First-principles data

GGA-PBE predicts that ZnCd2Te3 (Imm2, no. 44) (under uniaxial strain of +1.5% in the [001] direction) has a lowest zone-center optical phonon frequency (negative if imaginary) of 37.45 cm-1.
DFT-LDA gives LiNbO3 (C2/m) a cell volume per atom of 11.4 Å³/atom. In experiments on LiNbO3 (R3c), the volume is 10.62 Å³/atom (300 K, diffraction).
GGA-PBE predicts that Pd4SiGe3 (I4mm, no. 107) (under uniaxial strain of -2.4% in the [100] direction) has a density of states within about 0.2 eV of the Fermi energy of 0.277 states/eV per atom, an energy difference ΔE with respect to the unstrained lattice of 5.516 meV atom⁻¹ and an axial stress under uniaxial loading (tensile positive) of -4.747 GPa.
EAM (force field) predicts that AlCu2Ni (R3m, no. 160) (remark: doubtful: it relaxed to a cell whose proportions differ from the given one's by over 8%) has a cell volume per atom of 12.8 Å³/atom.
DFT-LDA predicts that GeS (P63mc) has a lowest zone-center optical phonon frequency (negative if imaginary) of 59.90 cm-1.
GGA-PBEsol predicts that MnScSi (P-62m, no. 189) (NSP calculation) has a computed energy gap of 0.00 eV.
DFT-LDA gives Ga2NSb (P3m1, no. 156) a cell volume per atom of 17.7 Å³/atom.
GGA-PBEsol gives spinel CdCr2S4 (Fd-3m) a maximum spin magnetic moment on a single atom of 2.879 Bohr magnetons. In the lab, it shows an ordered moment of 3 μB (normal cubic spinel, single crystal, for Cr, 2 K, SQUID magnetometry).
PBE+D3(BJ) gives VSe2 (vanadium(IV) selenide) (P-3m1, no. 164) (remark: not the ground state) a density of states within about 0.2 eV of the Fermi energy of 0.649 states/eV per atom, an average Fermi velocity of 3.343 10⁵ m/s, a spin polarisation in the vicinity of the Fermi level of 0.26 %, a maximum spin magnetic moment on a single atom of 0.481 Bohr magnetons, a bare in-plane plasma frequency ω_p,ab of 3.943 eV and a product of resistivity and electron mean free path, averaged over directions of 15.93 10⁻¹⁶ Ω m².
DFT-LDA predicts that AlGaNP (P3m1, no. 156) has a formation energy from the elements of -0.49 eV atom⁻¹.
MACE-MPA-0 (machine-learned potential) gives NaYZr2O6 (Fm-3m) a compression modulus of 167 GPa.
PBE+D3(BJ) predicts that MoTaSe4 (Pmmn, no. 59) has a cell volume per atom of 20.4 Å³/atom.
HSE gives AuHO (Aem2, no. 39) a computed energy gap of 1.25 eV.
PET-OMAD-S (machine-learned potential) gives ZrPbS3 (Pnma, no. 62) a cell volume per atom of 23.2 Å³/atom. Measurements on it find a volume of 23.63 Å³/atom (diffraction).
GGA-PBE predicts that A15 vanadium-gallium (Pm-3n, no. 223) (strained +1.8% in shear between [001] and [110]) has a density of states within about 0.2 eV of the Fermi energy of 1.789 states/eV per atom, a spin polarisation in the vicinity of the Fermi level of -5.00 %, a maximum spin magnetic moment on a single atom of 0.196 Bohr magnetons, an energy difference ΔE with respect to the unstrained lattice of 0.116 meV atom⁻¹ and a tangential stress of 0.229 GPa.
PET-OMAD-S (machine-learned potential) predicts that SiGe (P3m1) has a cell volume per atom of 21.2 Å³/atom.
GGA-PBEsol predicts that SnSiO4 (P-421m, no. 113) has a C33 of 550.9 GPa, a C44 of 125.1 GPa, an isotropic Poisson ratio (VRH) of 0.263, a longitudinal wave speed c_L in a polycrystal of 8.237 km/s, a transverse elastic wave velocity in the polycrystal of 4.674 km/s and a θ_D from elastic constants of 720.9 K.
vdW-DF-cx predicts that MoSb (Pm-3m, no. 221) has a cell volume per atom of 17.9 Å³/atom.
MACE-MPA-0 (machine-learned potential) gives wurtzite gallium monoarsenide (P63mc, no. 186) (-2% biaxial strain parallel to (10-10)) a cell volume per atom of 23.1 Å³/atom. In experiments on unstrained GaAs (F-43m), the volume is 22.59 Å³/atom (diffraction).
PBE+D3(BJ) predicts that SiIn (Fm-3m, no. 225) has a computed energy gap of 0.00 eV.
PBE0@PBE gives wurtzite cadmium(II) telluride (-1% biaxial strain parallel to (0001)) a computed minimum vertical band gap of 2.198 eV. Measurements on CdTe (P63mc) find a band gap of 1.47 eV (film, UV-Vis absorption).
PBEsol+D3 gives delafossite CuInO2 (R-3m) (-1.6% biaxial strain in the (11-20) plane) a cell volume per atom of 13.5 Å³/atom. When unstrained CuInO2 (R-3m) is measured, the volume is 13.60 Å³/atom (diffraction).
GGA-PBE gives a nanosheet of IrCoCl6 (ε_biax = +1.5% in plane) an ionization energy of 6.35 eV.
MACE-MPA-0 (machine-learned potential) gives BaSc2HfO6 (P4/mmm) a cell volume per atom of 13.3 Å³/atom.